DFT results

With DFT-HSE06, we obtain for ZnBa2S3 (space group Pnma) a theoretical electronic band gap of 2.99 eV. Measurements on it find a band gap of 3.18 eV (powder, optical absorption spectrum). With DD-r²SCANH with spin-orbit coupling, we obtain for SrGa2Te4 (space group Cccm) a theoretical electronic band gap of 1.05 eV. When SrGa2Te4 (I4/mcm) is measured, the band gap is 0.93 eV (powder, 295 K, diffuse reflectance). Calculations on Mg4ZnO5 (space group C2/m) with DD-RSH-CAM with spin-orbit coupling yield a theoretical electronic band gap of 7.36 eV. With DFT-r2SCAN, we obtain for WTi15Cu8O40 (space group P1) a theoretical electronic band gap of 0.00 eV. Calculations on Bi2Sr (space group P2_1/m) with DFT-HSE06 yield a theoretical electronic band gap of 0.00 eV. Calculations on CuKSe (space group P6_3/mmc) with DFT-HSE06 yield a theoretical electronic band gap of 1.42 eV. Calculations on Bi8Sb7AsO32 (space group P-1) with G0W0 with spin-orbit coupling yield a theoretical electronic band gap of 4.17 eV. Calculations on BiPt2O4 (space group I41/a) with HSE06 with spin-orbit coupling yield a theoretical electronic band gap of 0.00 eV. Calculations on GdVO4 (space group I41/amd) with DFT-HSE06 yield a theoretical electronic band gap of 4.62 eV. Calculations on ReGa26As27 (space group F-43m) with DFT-HSE06 yield a theoretical electronic band gap of 0.92 eV. Calculations on Al2Ge2O7 (space group C2/c) with DFT-r2SCAN yield a theoretical electronic band gap of 4.43 eV. With DFT-HSE06, we obtain for wakefieldite-(Nd) (VNdO4) (remark: 4f levels left out) a theoretical electronic band gap of 4.61 eV. As measured, VNdO4 (I41/amd) has an optical gap of 3.72 eV (zircon, single crystal, 298 K, direct, from Urbach-edge fit, optical absorption). With DFT-HSE06, we obtain for NbCaF6 (space group R-3m) a theoretical electronic band gap of 2.24 eV. Calculations on Sn15HfZn8O40 (space group Cm) with r²SCANh yield a theoretical electronic band gap of 2.76 eV. Calculations on Ba2Ag2Se3 (space group R-3m) with DFT-HSE06 yield a theoretical electronic band gap of 2.13 eV. With DFT-r2SCAN, we obtain for Hf15RhY16O56 (space group R-3m) a theoretical electronic band gap of 0.55 eV.